Simulation summary

According to MACE-MPA-0 (machine-learned potential), shandite Ni$_3$Sn$_2$S$_2$ (uniaxial [0001] strain of +1.2%) has a volume per atom of 16.5 A^3/atom. When unstrained Ni3Sn2S2 (R-3m) is measured, the volume is 16.25 Å³/atom (diffraction).
At the rev-vdW-DF2 level, BaMg$_2$Sb$_2$ (space group P-3m1, #164) shows a volume per atom of 33.3 A^3/atom. When it is measured, the volume is 31.92 Å³/atom (diffraction).
At the SevenNet-0 (machine-learned potential) level, AlB2-type MgB2 (space group P6/mmm) shows a volume per atom of 9.6 A^3/atom. When it is measured, the volume is 9.68 Å³/atom (diffraction).
According to SevenNet-l3i5 (machine-learned potential), sodium indate (space group R-3m, #166) ((0001)-plane biaxial strain: +1.2%) has a volume per atom of 13.2 A^3/atom.